Calculated properties

Cu<sub>2</sub>InScO<sub>4</sub> (space group P-3m1) by DFT (PBEsol) -> CBM effective mass 0.49 m_0
rock-salt vanadium monohydride (space group Fm-3m) by DFT (PBE) -> mean density of states in a window of roughly ±0.2 eV centred on E<sub>F</sub> 0.809 states/eV per atom, mean Fermi velocity ⟨v<sub>F</sub>⟩ 2.942 10⁵ m/s
MgCd<sub>3</sub>Hg<sub>3</sub>Te<sub>7</sub> (space group R3m) by PET-OMat-S (machine-learned potential) -> Hill shear modulus 13.21 GPa, Young's modulus (Voigt–Reuss–Hill average) 34.99 GPa, c<sub>11</sub> 55.11 GPa, c<sub>12</sub> 24.83 GPa, c<sub>13</sub> 20.38 GPa, c<sub>33</sub> 58.17 GPa
SbNbO4 (space group P21/c) by DFT (PBEsol) -> lowest q = 0 optical phonon frequency ν<sub>opt</sub> (minus sign if imaginary) 51.41 1/cm, ε<sub>∞</sub> (isotropic average) 6.168, long-wavelength index of refraction (isotropic average) 2.484; vs lab value: SbNbO4 (stibiocolumbite, Pna21): refractive index 2.419 (single crystal, at 589 nm, middle principal value)
CrTi<sub>6</sub>C<sub>4</sub>Al (space group P-6m2) by PET-OMat-S (machine-learned potential) -> bulk modulus B<sub>0</sub> 181 GPa
Cu<sub>2</sub>InAlO<sub>4</sub> (space group P-3m1) by RPBE (remark: doubtful: it includes the strain energy of another functional's geometry) -> E<sub>f</sub> -1.35 eV atom⁻¹
KI (space group Pm-3m), +1.6% biaxial strain in the (110) plane by DFT (PBEsol) -> mean atomic volume 38.6 Å³/atom; vs lab value: unstrained KI (Fm-3m): volume 44.09 Å³/atom (diffraction)
Co<sub>3</sub>Ni<sub>4</sub>Al<sub>4</sub> (space group P3m1) by MACE-MPA-0 (machine-learned potential) -> c<sub>44</sub> 44.12 GPa, Hill-averaged Poisson ratio 0.347, polycrystalline longitudinal elastic wave velocity v<sub>l</sub> 5.999 km s⁻¹, polycrystalline shear wave velocity 2.901 km s⁻¹, θ<sub>D</sub>^el 422.2 K
AlB<sub>7</sub>P<sub>8</sub> (space group Pmm2) by r2SCAN+D3(BJ) -> E<sub>f</sub> 0.09 eV atom⁻¹
CoPt<sub>3</sub>Si<sub>4</sub> (space group Pm) by DFT (PBEsol) -> a-axis lattice constant 5.385 angstrom, b 3.512 angstrom, c-axis length 5.887 angstrom, density 11.28 g/cm3, mean NN distance 2.350 angstrom, β angle of the conventional unit cell 90.39 deg
PbAl<sub>2</sub>ZrO<sub>6</sub> (space group R32) by SevenNet-0+D3(BJ) (machine-learned potential) (remark: without LO-TO splitting) -> highest-frequency Γ mode without LO–TO splitting 790 1/cm
GaAlO<sub>3</sub> (space group R3), +0.75% (0001) biaxial strain by HSE06@PBE -> calculated E<sub>gap</sub> 5.15 eV; vs lab value: GaAlO3 (alloy, R-3c): band gap 6.45 eV (film, XPS energy-loss onset)
ψ-Au<sub>3</sub>In<sub>2</sub>, +2.4% (0001) biaxial strain, out-of-plane dimension fixed by DFT (PBE) -> mean density of states in a window of roughly ±0.2 eV centred on E<sub>F</sub> 0.309 states/eV per atom, energy relative to the unstrained structure 12.91 meV/atom, average in-plane stress (tensile positive) 3.689 GPa
SnGeO<sub>4</sub> (space group Cmmm) by SevenNet-0 (machine-learned potential) (remark: without LO-TO splitting) -> highest-frequency Γ mode without LO–TO splitting 757 1/cm
MgNiSc<sub>4</sub>O<sub>8</sub> (space group F-43m) by DFT (PBEsol) -> largest atomic spin magnetic moment 1.550 Bohr magnetons
demicheleite-(Br) (bismuth sulfide bromide), uniaxial strain ε = +3.6% along [010] by r2SCAN+rVV10 -> CBM effective mass 0.43 m_0
YAs (space group Fm-3m), on the lattice of YSb by DFT (PBE) (remark: without LO-TO splitting) -> highest-frequency Γ mode without LO–TO splitting 104 1/cm
Sc<sub>2</sub>InN<sub>3</sub> (space group C2/m), C2/m ordering, 44% unlike pairs by DFT-LDA -> calculated E<sub>gap</sub> 1.06 eV
cubic perovskite strontium titanium oxide, +0.8% (110) biaxial strain by GW (G0W0@PBE) -> calculated minimum direct band gap 3.575 eV; vs lab value: unstrained SrTiO3 (perovskite, Pm-3m): smallest direct gap 3.75 eV (ellipsometry)
perovskite KMgF3 (space group Pm-3m) by DFT (PBEsol) -> density 3.153 g/cm3, mean NN distance 2.159 angstrom, a-axis lattice constant 3.988 angstrom, mean bond length between the Mg site and its 6 nearest neighbours 1.994 angstrom; vs lab value: density 3.2 g/cm³, a = 3.973 Å (perovskite)
CoAg3 (space group Pmm2), +3% uniaxial strain along [100] by WC (remark: doubtful) -> mean Fermi velocity ⟨v<sub>F</sub>⟩ 2.447 10⁵ m/s
Pb<sub>3</sub>HgMgTe<sub>5</sub> (space group R3m), at 6 GPa by rSCAN -> mean atomic volume 28.7 Å³/atom
BaTi<sub>3</sub>O<sub>6</sub> (space group P4/mmm) by PW91 (remark: doubtful: it includes the strain energy of another functional's geometry) -> E<sub>f</sub> -2.93 eV atom⁻¹
InNbP<sub>2</sub>Br<sub>2</sub> (space group P2/m) by vdW-DF-C09 -> E<sub>f</sub> -0.34 eV atom⁻¹